According to hybrid DFT (HSE06), TlYbS₂ (space group P6₃/mmc, hexagonal) (remark: 4f levels left out) has a calculated smallest direct gap of 3.035 eV, a shear modulus (Hill average) of 27.89 GPa, a Young's modulus (Hill average) of 70.62 GPa, an elastic constant C11 of 91.96 GPa, an elastic constant C12 of 29.66 GPa and an elastic constant C13 of 28.75 GPa. According to hybrid DFT (HSE06), K7Ag5Sb4O16 (space group P2) has a calculated smallest direct gap of 2.686 eV and a hole mass (harmonic mean over directions) of 1.845 m_e. At the hybrid DFT (HSE06) level, MgPb3Se2Te2 (space group Cmmm) shows a calculated smallest direct gap of 0.786 eV. At the HSEsol level, SrCu2O2 (space group I41/amd) shows a calculated smallest direct gap of 3.224 eV. Measurements on it find a band gap of 3.3 eV (298 K). According to HSE06+D3, C₉H₇N₅ (space group P1̄, triclinic) (4.5 GPa) has a calculated smallest direct gap of 4.453 eV. At the hybrid DFT (HSE06) level, tetragonal CaTiO₃ (+2.4% uniaxial deformation along [100]) shows a calculated smallest direct gap of 3.767 eV, an energy relative to the unstrained cell of 4.782 meV/atom and a uniaxial stress, positive in tension of 6.044 GPa. Measurements on unstrained CaTiO3 (orthorhombic perovskite, Pnma) find a smallest direct gap of 3.5 eV (Gamma-Gamma, approximate). At the r2SCAN+D3(BJ) level, Bi2Te3 (space group P-3m1) (-1% biaxial strain in the (0001) plane) shows a calculated smallest direct gap of 0.962 eV. Experimentally, unstrained Bi2Te3 (R-3m) has a smallest direct gap of 0.18 eV. According to GW (G0W0@PBE), BaTiS3 (space group P3m1) has a calculated smallest direct gap of 1.686 eV. Experimentally, BaTiS3 (hexagonal room-temperature phase, P63cm) has a band gap of 0.3 eV (300 K, scanning tunnelling spectroscopy). According to B3LYP, AgGaO₂ (space group P3m1, trigonal) has a calculated smallest direct gap of 3.172 eV. Experimentally, AgGaO2 (Pna21) has a band gap of 2.19 eV (powder). According to DFT (r2SCAN), GaAl2P3 (space group Cc) (-2% uniaxial strain along [100]) has a calculated smallest direct gap of 2.193 eV. According to DFT (r2SCAN), SiZrGe₂O₈ (space group P4̄2m, tetragonal) has a calculated smallest direct gap of 2.752 eV. According to hybrid DFT (HSE06), SnGe₄Si₇ (space group P3m1, trigonal) (biaxially strained by +3% in the (0001) plane) has a calculated smallest direct gap of 0.416 eV. At the evGW0@r2SCAN level, GeI3 (space group R-3) (on the lattice of SiI3) shows a calculated smallest direct gap of 4.264 eV. According to DD-r2SCANH+SOC, RbAu2PSe4 (space group I222) (+0.75% biaxial strain in the (001) plane) has a calculated smallest direct gap of 2.731 eV. At the HSE06+D3 level, C₂Cl₄N₃P (space group Cmcm, orthorhombic) (2 GPa) shows a calculated smallest direct gap of 4.762 eV and a hole mass (harmonic mean over directions) of 1.446 m_e. At the HSE06+D3(BJ) level, OBr₂ (space group I4₁/amd, tetragonal) (0.5 GPa) shows a calculated smallest direct gap of 1.641 eV.